At the HSE level, BaMg2Pb3S6 in C2/m, monoclinic shows a calculated band-gap energy of 1.78 eV.

At the evGW0@r2SCAN level, KCO2H in Cmcm, orthorhombic shows a calculated band-gap energy of 8.78 eV.

According to r²SCAN, Cd2Mg2S3Te in R3m, rhombohedral has a calculated band-gap energy of 0.78 eV.

According to DD-r2SCANH+SOC, ordered AuBr0.5I0.5 in P-42_1m, tetragonal (uniaxial strain ε = +1% along [110]) has a calculated band-gap energy of 2.73 eV.

According to HSE, Ga3Al2PAs4 in R3m, rhombohedral (uniaxial strain ε = -1.6% along [11-20]) has a calculated band-gap energy of 1.91 eV.

According to HSE, ScSbSe in I4/mmm, tetragonal has a calculated band-gap energy of 0.00 eV.

At the DFT-LDA level, CaTiIr2 in P4/mmm, tetragonal shows a calculated band-gap energy of 0.00 eV.

At the HISS level, TiCuB in P-3m1, trigonal shows a calculated band-gap energy of 0.00 eV.

According to revPBE0, AlSCl in P3m1, trigonal (uniaxial strain ε = +0.5% along [1-100]) has a calculated band-gap energy of 5.72 eV.

At the WC level, LaAlGe in P6/mmm, hexagonal shows a calculated band-gap energy of 0.00 eV. In experiments on LaAlGe (I41md), the band gap is 0 eV (a metal, no gap).

According to CAM-B3LYP, B2NAs in P-4m2, tetragonal (uniaxial strain ε = +0.8% along [001]) has a calculated band-gap energy of 3.89 eV.

According to r²SCAN, MgZnHg4Se4Te2 in Cm, monoclinic (pressure: 4 GPa) has a calculated band-gap energy of 0.42 eV.

At the HISS level, A15 V3Ga (+5.4% [110]/[001] shear strain) shows a calculated band-gap energy of 0.00 eV. When unstrained V3Ga (Pm-3n) is measured, the band gap is 0 eV (a metal, no gap).

According to HSE, NaBrF2 in P6_3/mmc, hexagonal has a calculated band-gap energy of 3.18 eV.

According to HSE, IrGe in R-3m, rhombohedral has a calculated band-gap energy of 0.00 eV. In the lab, IrGe (B13, MnP type, Pnma) shows a band gap of 0 eV (a metal, no gap).

At the MS2 level, CsCl-type CoGa (+6.75% [001]/[110] shear strain) shows a calculated band-gap energy of 0.00 eV.

At the GGA-PBEsol level, Cu2Pb3GeAs6 in P1, triclinic shows a calculated band-gap energy of 0.00 eV.

At the CAM-B3LYP level, SrTiO3 in P2_1/m, monoclinic shows a calculated band-gap energy of 8.87 eV. When SrTiO3 (cubic perovskite) is measured, the band gap is 3.25 eV (indirect).

According to HSE, Sc2SnSeS3 in Cm, monoclinic has a calculated band-gap energy of 0.98 eV.

At the LC-ωPBE level, NaSnBr3 in Cmc2_1, orthorhombic shows a calculated band-gap energy of 7.38 eV.

At the DSH level, RbIrSe2 in P-3m1, trigonal shows a calculated band-gap energy of 2.32 eV.

At the r2SCAN+D3(BJ) level, ordered Zr0.5Ti0.5Zn2 in Pmmm, orthorhombic shows a calculated band-gap energy of 0.00 eV.

According to DFT-LDA, K2Ca2BiAs in P4mm has a calculated band-gap energy of 0.98 eV.

At the HSE level, Ti4NbCo in P4/mmm, tetragonal (+6.75% [001]/[100] shear strain) shows a calculated band-gap energy of 0.00 eV.

According to CAM-B3LYP, Be2PdO4 in Cmmm, orthorhombic has a calculated band-gap energy of 6.53 eV.

According to PBEsol+D3(BJ), B3PAsSb in P3m1, trigonal (uniaxial strain ε = +1.6% along [0001]) has a calculated band-gap energy of 0.37 eV.

At the HSE level, CaMgO2 in P4/nmm shows a calculated band-gap energy of 4.37 eV.

At the HSE level, Sc6Sn2SiTe3 in C2/m (at 0.5 GPa) shows a calculated band-gap energy of 0.00 eV.

At the HSE level, SrNiCuSi in R3m, rhombohedral (lattice fixed to that of SrNiCuGa) shows a calculated band-gap energy of 0.00 eV.

At the optB86b-vdW level, MoVTe4 in P-6m2, hexagonal shows a calculated band-gap energy of 0.00 eV.

According to GGA-PBEsol, TaNbN in P4/nmm has a calculated band-gap energy of 0.00 eV.

At the HSE level, PtGa in Pm-3m shows a calculated band-gap energy of 0.00 eV. Measurements on PtGa (B20, P213) find a band gap of 0 eV (a metal, no gap).